selenium disulphide (SeS2) [No. 1], Te at the Se position (site 1 of 2), on 1 of 12 sublattice sites by HSE06+D3(BJ) -> calculated largest gap near EF 2.156 eV, calculated gap between the highest occupied and lowest unoccupied levels 2.156 eV
Zr2PtGe2 [C2/m] by DFT-HSE06 -> calculated energy gap 0.00 eV
MoSSe, Sb at the Se position in a sheet, on 1 of 12 sublattice sites by DFT-PBEsol -> net spin magnetic moment per cell 0.994 μB, maximum local spin moment 0.161 μB
InBr2 [Pnna], (001) surface, 5.2 Å film by DFT-HSE06 -> conduction band minimum below the vacuum level 3.19 eV
ilmenite-type MgGeO3 [R-3] by rigid-ion Morse (force field) -> average volume per atom 9.9 Å³/atom [lab value: volume 9.67 Å³/atom (diffraction)]
Ge3Si2C [No. 119], (100) surface plane, H-passivated thin film, t = 5.5 Å by DFT-HSE06 -> conduction band minimum below the vacuum level 3.33 eV
KCdBiCl6 [No. 149], neutral Cl interstitial, cell size N_atoms = 27 by mBEEF -> net spin magnetic moment per cell 1 μB, maximum local spin moment 0.439 μB
Ba3Ta2TiO9 [No. 164], neutral Ti-on-Ta antisite, 45 atoms per supercell, pure elements as reference by DFT-PBEsol -> E_form -1.37 eV